Calculations on Ir1 Ni1 Ru2 Si8 (R3m) (external pressure of 10 GPa) with PBE yield a volume of 14.0 Å³/atom. Calculations on Mo2 Se7 Te1 W2 (Pm) with GFN1-xTB (tight binding) (remark: doubtful: it relaxed to a cell whose proportions differ from the given one's by over 8%) yield a volume of 19.2 Å³/atom. Calculations on Hf1 S1 Se1 (P3m1) (under biaxial strain of -2.4% in the (0001) plane) with optB88-vdW yield a volume of 23.0 Å³/atom. With MEAM (force field), we obtain for bcc Ca a volume of 43.0 Å³/atom. In the lab, Ca (Fm-3m) shows a volume of 43.34 Å³/atom (diffraction).